{"formula": "monoclinic SrEuGa8", "sg": "C2/m, no. 12", "xc": "DFT-PBEsol", "net magnetic moment [μB per atom]": 0.7}
{"formula": "cubic Pd7Ge", "sg": "Fm-3m, no. 225", "case": "+2.4% biaxial strain in the (001) plane", "xc": "DFT (r2SCAN)", "volume [Å³ per atom]": 15}
{"formula": "tetragonal Sc3CoPt2", "sg": "P4/mmm, no. 123", "case": "+1.5% biaxial strain in the (001) plane, other dimensions held", "xc": "DFT (LDA)", "density of states within about 0.2 eV of the Fermi level [states/eV per atom]": 0.669}
{"formula": "cubic Rb2NaNF6", "sg": "Fm-3m, no. 225", "xc": "AK13", "mean electronic relative permittivity": 2.419, "long-wavelength refractive index (mean over directions)": 1.555, "birefringence (extraordinary less ordinary index)": 0.000}
{"formula": "rhombohedral ordered Sn0.125Si0.875", "sg": "R-3m, no. 166", "xc": "DFT (r2SCAN)", "density of states within about 0.4 eV of the Fermi level [states/eV per atom]": 0.151}
{"formula": "cubic NdGaO3", "sg": "Pm-3m, no. 221", "xc": "DFT (r2SCAN)", "formation energy [eV per atom]": -2.7}
{"formula": "inverse perovskite Sc3InN", "case": "+0.5% uniaxial strain along [001]", "xc": "DFT (r2SCAN)", "volume [Å³ per atom]": 18, "expt.": "unstrained Sc3InN (Pm-3m): volume = 17.60 Å³/atom (diffraction)"}
{"formula": "hexagonal Lu3O", "sg": "P63/mcm, no. 193", "case": "+0.8% biaxial strain in the (10-10) plane", "xc": "hybrid DFT (HSE06)", "calculated band gap [eV]": 0.0}
{"formula": "Pb2SiS4", "sg": "Ama2", "xc": "SevenNet-0 (machine-learned potential)", "lowest optical phonon at the zone centre (negative if imaginary) [cm⁻¹]": 17.58}
{"formula": "BaS", "sg": "P63/mmc", "xc": "BEEF-vdW", "bulk modulus [GPa]": 39, "expt.": "BaS (6-coordinated): bulk modulus = 55.1 GPa"}
{"formula": "rhombohedral Cu3NbSeTe3", "sg": "R3m, no. 160", "xc": "DFT-PBEsol", "volume [Å³ per atom]": 24}
{"formula": "CePt2Zn3", "sg": "P6/mmm", "case": "-3% biaxial strain in the (0001) plane", "xc": "MACE-MPA-0 (machine-learned potential)", "energy relative to the unstrained cell [meV/atom]": 17.59, "mean in-plane stress, positive in tension [GPa]": -5.623}
{"formula": "Mn2C", "sg": "Pnnm", "case": "spins parallel", "xc": "hybrid DFT (HSE06)", "density of states within about 0.4 eV of the Fermi level [states/eV per atom]": 0.298, "spin polarisation near the Fermi level [%]": -33.36, "largest spin moment on one atom [μB]": 2.608}
{"formula": "PtAs", "sg": "P63/mmc", "xc": "hybrid DFT (HSE06)", "calculated band gap [eV]": 0.0}
{"formula": "tetragonal Ni5LiP", "sg": "P4/mmm, no. 123", "xc": "DFT (r2SCAN)", "lattice constant a [Å]": 3.535, "lattice constant c [Å]": 6.195, "density [g/cm³]": 7.106, "mean distance to the nearest neighbour [Å]": 2.290, "shortest distance from Ni to its first shell of neighbours [Å]": 2.206, "longest distance from Ni to its first shell of neighbours [Å]": 2.507}
{"formula": "monoclinic TiSnPt2S8", "sg": "C2/m, no. 12", "case": "+1.6% uniaxial strain along [001], other dimensions held", "xc": "DFT-PBEsol", "mean electron effective mass [electron masses]": 0.37}
{"formula": "trigonal Ba3As2S8", "sg": "P-3m1, no. 164", "case": "-0.75% biaxial strain in the (0001) plane", "xc": "PET-MAD-S 1.6+D3(BJ) (machine-learned potential)", "volume [Å³ per atom]": 26}
{"formula": "alpha-Fe2O3", "sg": "R-3c, no. 167", "case": "at 2.5 GPa", "xc": "DFT (r2SCAN)", "remark": "doubtful: the run may have ended in a false, metastable or unconverged electronic or spin state", "lattice constant a [Å]": 4.777, "lattice constant c [Å]": 13.11, "density [g/cm³]": 6.143, "mean distance to the nearest neighbour [Å]": 1.886, "shortest distance from O to its first shell of neighbours [Å]": 1.886, "longest distance from O to its first shell of neighbours [Å]": 1.952, "expt.": "Fe2O3 (hematite, R-3c) at ambient pressure: a = 5.038 Å (powder, natural sample, XRD Rietveld refinement), density = 5.26 g/cm³ (specific gravity)"}
{"formula": "tetragonal SrHfSb", "sg": "I4/mmm, no. 139", "xc": "SevenNet-l3i5 (machine-learned potential)", "elastic constant C44 [GPa]": 21.03, "Poisson's ratio (Hill average)": 0.283, "longitudinal speed of sound in a polycrystal [km/s]": 3.196, "transverse speed of sound in a polycrystal [km/s]": 1.758, "elastic Debye temperature [K]": 189.3}
{"formula": "trigonal Sc2Ti3N4", "sg": "P-3m1, no. 164", "case": "-1% biaxial strain in the (0001) plane", "xc": "DFT (r2SCAN)", "volume [Å³ per atom]": 11}
{"formula": "tetragonal Ti2FeCo", "sg": "P4/mmm, no. 123", "xc": "DFT (LDA)", "density of states within about 0.2 eV of the Fermi level [states/eV per atom]": 1.001, "mean Fermi velocity [10⁵ m/s]": 2.631, "largest spin moment on one atom [μB]": 0.000}
{"formula": "hexagonal Mn6ZnGe", "sg": "P-6m2, no. 187", "xc": "DFT (r2SCAN)", "bulk modulus [GPa]": 67}
{"formula": "trigonal NbSiC2", "sg": "P3m1, no. 156", "xc": "DFT-PBEsol", "volume [Å³ per atom]": 12}
{"formula": "tetragonal NbW4", "sg": "I4/m, no. 87", "xc": "PBEsol+DMFT", "largest lasting moment of a d shell in the paramagnet [μB]": 0.052, "largest instantaneous moment of a d shell [μB]": 1.698, "mass enhancement of the quasiparticles": 1.015}